crystal & space group & case & theory & remark & result & experiment \\
\hline
stannite-type copper zinc tin selenide & - & Sc incorporated on the Cu sublattice (Sc$_{\mathrm{Cu}}$), site fraction 1/10 & DFT (r2SCAN) & - & energy of substitution -1.68 eV & - \\
CaMgF$_4$ & - & (001)-oriented film, ~8 Å thick, indexed on the ordered crystal's axes, outermost F replaced by Br & hybrid DFT (HSE06) & - & calculated band gap 5.83 eV & - \\
tetragonal Sr$_4$Pt$_2$Cd$_6$Al$_7$Ga & I-42m & - & DFT-PBEsol & - & mean atomic volume 22.3 Å^3/atom & - \\
anti-ReO3 tricopper nitride & - & Mg incorporated on the Cu sublattice (Mg$_{\mathrm{Cu}}$), site fraction 1/24 & BEEF-vdW & - & calculated widest gap in the density of states around E$_F$ 0.291 eV; calculated HOMO-LUMO energy gap ΔE$_{HL}$ 0.000 eV & undoped Cu3N (Pm-3m): band gap = 1.75 eV \\
Ag2CdSnS2Se2 & Fmm2 & As substituting for S, 1 in 8 & SG4 & - & calculated HOMO-LUMO energy gap ΔE$_{HL}$ 0.000 eV & - \\
B2 TiRu & Pm-3m & In incorporated on the Ti sublattice (In$_{\mathrm{Ti}}$), site fraction 1/16 & r²SCAN+rVV10 & doubtful: it includes the strain energy of another functional's geometry & energy of substitution 1.25 eV & - \\
CsSrBi & P4/nmm & - & RS-DDH & - & calculated widest gap in the density of states around E$_F$ 1.497 eV; calculated HOMO-LUMO energy gap ΔE$_{HL}$ 1.497 eV & - \\
PdNb$_2$Te$_6$ & - & Mo incorporated on the Nb sublattice (Mo$_{\mathrm{Nb}}$) in a sheet, site fraction 1/6 & DFT (r2SCAN) & - & a-axis length 3.593 Å; unit-cell parameter b 20.18 Å; thickness d from the bottommost to the topmost atom 4.263 Å; ⟨d⟩ from the doped site to its 7 NNs 2.803 Å; per-atom area change ΔA/A$_0$ -0.761 % & - \\
tetragonal aluminium monoxycarbide & I-42d & neutral He interstitial defect (He$_{\mathrm{i}}$), 32-site supercell, all Δμ = 0 relative to the elemental phases & rVV10 & doubtful: it includes the strain energy of another functional's geometry & E$_f$ 2.38 eV & - \\
orthorhombic Ni$_3$CuAl$_4$ & Pmmm & Au incorporated on the Cu sublattice (Au$_{\mathrm{Cu}}$), site fraction 1/4 & DFT (r2SCAN) & - & D(E) averaged from about 0.4 eV below to about 0.4 eV above E$_F$ 0.331 states/eV per atom & - \\
monoclinic SnGe$_6$Se$_3$Te$_4$ & Cm & neutral vacancy on the Se sublattice (V$_{\mathrm{Se}}$) (site 1 of 3), 42-site supercell, all Δμ = 0 relative to the elemental phases & DFT (LDA) & doubtful: it includes the strain energy of another functional's geometry & E$_f$ 2.96 eV & - \\
CaCu2O3 & Pmmn & - & DFT (r2SCAN) & - & a-axis length 4.055 Å; c-axis length 3.522 Å & a = 9.949 Å (orthorhombic buckled two-leg ladder, 10 K, Pmmn setting, neutron powder diffraction, on the paper's own axes) \\
K4H3Cl & Cmmm & S substituting for Cl, 1 in 8 & DFT (r2SCAN) & - & total spin moment per cell 1 μB; highest spin moment of any atom 0.718 μB & - \\
trigonal InSiO$_3$ & P-31m & - & DFT-PBEsol & - & formation energy from the elements -2.24 eV/atom & - \\
Ta3B2 & P4/mbm & - & SCAN & - & D(E) averaged from about 0.4 eV below to about 0.4 eV above E$_F$ 0.271 states/eV per atom & - \\
rock-salt hafnium(III) nitride & - & Cd incorporated on the Hf sublattice (Cd$_{\mathrm{Hf}}$), with 12.5% cadmium & DFT (LDA) & - & D(E) averaged from about 0.4 eV below to about 0.4 eV above E$_F$ 0.286 states/eV per atom & - \\
hexagonal MgPd$_3$Au$_3$ & P6$_3$/m & Cd incorporated on the Pd sublattice (Cd$_{\mathrm{Pd}}$), site fraction 1/12 & DFT-PBEsol & - & energy of substitution -0.13 eV & - \\
CaLaPt2Ni6B2 & P6/mmm & - & AM05 & doubtful: the average over energy may be far from the value at the Fermi level itself, and can even change the other way & D(E) averaged from about 0.4 eV below to about 0.4 eV above E$_F$ 0.442 states/eV per atom & - \\
(110) tetragonal Sc$_5$Al$_3$ surface & P4/mmm & d$_{slab}$ = 4.4 Å & DFT (LDA) & - & D(E) averaged from about 0.2 eV below to about 0.2 eV above E$_F$ 1.587 states/eV per atom & - \\
CuAu-type copper indium disulfide & - & Au incorporated on the In sublattice (Au$_{\mathrm{In}}$), site fraction 1/8 & optB88-vdW & doubtful & total spin moment per cell 0.002 μB & - \\
cubic Cr$_2$Ru & Fd-3m & neutral vacancy on the Cr sublattice (V$_{\mathrm{Cr}}$), ruthenium-rich, 24 atoms/cell & vdW-DF-C09 & doubtful: it includes the strain energy of another functional's geometry & E$_f$ 1.92 eV & - \\
tetragonal BaSr$_2$Sc$_2$O$_6$ & I4/mmm & Bi incorporated on the Sr sublattice (Bi$_{\mathrm{Sr}}$), site fraction 1/6 & HISS & - & calculated HOMO-LUMO energy gap ΔE$_{HL}$ 0.000 eV & - \\
(110) tetragonal Ti$_2$WRh surface & P4/mmm & d$_{slab}$ = 8.7 Å & HSE03 & doubtful: it includes the strain energy of another functional's geometry & surface energy γ 2.73 J m⁻² & - \\
orthorhombic Mg$_2$Zn$_3$O$_5$ & Imm2 & - & PBEsol+D3(BJ) & - & calculated band gap 1.53 eV & Zn0.6Mg0.4O (alloy, wurtzite, P63mc): optical gap = 4.35 eV (film, 298 K, approximate, excitonic absorption edge, barrier layers, optical transmittance) \\
(100) tetragonal zirconium titanate surface & P-42$_1$m & d$_{slab}$ = 9.4 Å & LDA+U & - & ionization potential 7.56 eV & - \\
YHg3 & P63/mmc & Au substituting for Hg, 1 in 18 & r²SCAN+SOC & doubtful: it includes the strain energy of another functional's geometry & energy of substitution -0.31 eV & - \\
trigonal Sc$_2$AgAuAl$_2$ & P3 & - & HISS & doubtful & enthalpy of mixing ΔH$_{mix}$ from the P-62c end members ScAuAl and ScAgAl -5.170 meV atom⁻¹ & - \\
LaCrCl3F3 & Fmm2 & - & hybrid DFT (HSE06) & - & formation energy from the elements -2.78 eV/atom & - \\
InSbTe4 & C2/m & (010) surface, 6.5 Å film & mBEEF & - & electron affinity (EA) 4.95 eV & - \\
rhombohedral BaIrIn$_2$ & R3m & Sn incorporated on the In sublattice (Sn$_{\mathrm{In}}$) (site 2 of 2), site fraction 1/16 & DFT (r2SCAN) & - & a-axis length 4.684 Å; c-axis length 18.00 Å; ⟨d⟩ from the doped site to its 6 NNs 2.934 Å; change in cell volume per atom -0.173 % & - \\
MgCu2In & Fm-3m & - & hybrid DFT (HSE06) & doubtful: it includes the strain energy of another functional's geometry & formation energy from the elements -0.15 eV/atom & - \\
monoclinic HfTe$_2$Cl$_2$ & C2/m & - & WC & - & D(E) averaged from about 0.2 eV below to about 0.2 eV above E$_F$ 0.197 states/eV per atom & - \\